formula & symmetry & functional & remark & cell volume per atom [Å3/atom] & experiment \\
\hline
γ-CuBr & - & vdW-DF-cx & - & 22.3 & volume 23.03 Å³/atom (diffraction) \\
RbCu2VS4 & Ama2 & BEEF-vdW & - & 24.3 & volume 22.71 Å³/atom (293 K, diffraction) \\
monoclinic W3Eu2O12 & C2/c & PBE0 & - & 14.1 & volume 13.89 Å³/atom (diffraction) \\
monoclinic Na6Si3OS8 & P21/c & HSE06+D3 & - & 20.4 & - \\
orthorhombic NaScSe2O6 & Pnma & revPBE+D3 & - & 14.3 & volume 14.24 Å³/atom (298 K, diffraction) \\
orthorhombic CrOCl & Pmmn & PBE+D3 & - & 15.9 & - \\
TiBr2 & P-3m1 & LAK & - & 28.1 & - \\
KCu3S2 & C2/m & HSE06 & - & 18.4 & volume 18.23 Å³/atom (diffraction) \\
FeSiO3 & Pbca & HSE06+D3 & D3 may have made this false & 10.8 & volume 10.94 Å³/atom (diffraction) \\
type-II clathrate Na3Si17 & - & PBEsol & - & 19.8 & - \\
PdGa & P213 & vdW-DF3-opt2 & - & 14.9 & volume 14.68 Å³/atom (295 K, diffraction) \\
orthorhombic Eu3Sb4S9 & Pnma & r2SCAN0 & - & 24.8 & volume 24.77 Å³/atom (diffraction) \\
Ba3MgSb2O9 & P63/mmc & HSE06 & - & 14.3 & volume 14.21 Å³/atom (diffraction) \\
cubic Cr2ZnSe4 & Fd-3m & r2SCANh & - & 20.9 & - \\
KY(TeO3)2 & Pnma & vdW-DF2 & - & 18.9 & volume 17.39 Å³/atom (298 K, diffraction) \\
β-UO3 & P21 & PBE & - & 16.0 & UO3 (Pm-3m): volume 17.82 Å³/atom (diffraction) \\
monoclinic OsGe2 & C2/m & r2SCAN+D4 & - & 15.6 & - \\
sulvanite Cu3VS4 & P-43m & LAK & - & 20.4 & volume 19.59 Å³/atom (diffraction) \\
cubic TaKO3 & Pm-3m & revPBE+D3 & - & 12.9 & volume 12.69 Å³/atom (298 K, diffraction) \\
orthorhombic Nb2MgO6 & Pbcn & B3LYP & - & 11.6 & volume 11.31 Å³/atom (diffraction) \\
Cr7C3 & Pnma & r2SCAN & - & 9.3 & volume 9.63 Å³/atom (diffraction) \\
claudetite (As2O3) & - & r2SCANh & - & 16.3 & volume 15.41 Å³/atom (diffraction) \\
C15 Fe2Y & - & r2SCANh & - & 17.4 & - \\
rhombohedral CsGeBr3 & R3m & r2SCAN+D4 & - & 35.9 & - \\